Compound	Symmetry	Case	experiment	Method	Remark	Highest zone-center phonon [cm⁻¹]
Ga2SeS	-	nanosheet	-	DFT-LDA	without LO-TO splitting	346
Nb6WC2P5	#156	-	-	PET-OMAD-S (machine-learned potential)	without LO-TO splitting	568
Cd2SSe	-	nanosheet	-	PET-OMat-S (machine-learned potential)	without LO-TO splitting	221
zinc blende ZnS	-	+4.5% shear strain between [110] and [001]	unstrained ZnS (F-43m): highest zone-centre phonon = 277 cm⁻¹ (Raman scattering at room temperature)	GGA-PBEsol	without LO-TO splitting	283